* N2 Ta1 Ti1 (Cm), Imm2 configuration, 62% heteroatomic pairs: MACE-MPA-0 (machine-learned potential) atomic volume 10.3 Å³/atom
* BaSrTi2O6 (Pmm2), at 3 GPa: PET-MAD-S 1.6 (machine-learned potential) atomic volume 12.2 Å³/atom
* LaYO3 (P3m1), +2% biaxial strain in the (0001) plane: PET-MAD-S 1.6 (machine-learned potential) atomic volume 15.2 Å³/atom
* Sr2TiSnO6 (I4/m), +0.8% uniaxial strain along [001]: rigid-ion Morse (force field) atomic volume 12.8 Å³/atom
* C2 Ge1 Sn1 Ti2 (P3m1): LDA atomic volume 16.0 Å³/atom
* O5 Ta2 (Cmmm), (010) biaxial strain, ε = -1.5%: PBEsol atomic volume 13.5 Å³/atom [expt.: unstrained O5 Ta2 (Pmmm): volume = 12.73 Å³/atom (diffraction)]
* Al1 As1 Bi1 Ga1 (Pmm2): r2SCAN atomic volume 27.2 Å³/atom
* C2 Cs2 Pt1 (P-3m1), uniaxially strained by +3% along [0001]: PET-OMat-S (machine-learned potential) atomic volume 30.9 Å³/atom [expt.: unstrained C2 Cs2 Pt1 (P-3m1): volume = 28.71 Å³/atom (diffraction)]
* Se4 Sn1 Zr1 (Cmmm), pressure: 3 GPa: rev-vdW-DF2 atomic volume 26.6 Å³/atom
* Al1 As2 Ga3 N2 (Cmm2): PBEsol atomic volume 16.2 Å³/atom
* Mg1 O2 Zn1 (Pmn2$_1$), (001) biaxial strain, ε = +0.8%: PET-OMat-S (machine-learned potential) atomic volume 12.4 Å³/atom
* α-cristobalite SiO$_2$, pressure: 2.5 GPa: PBEsol atomic volume 12.8 Å³/atom [expt.: SiO2 (P41212) at ambient pressure: volume = 14.27 Å³/atom (diffraction)]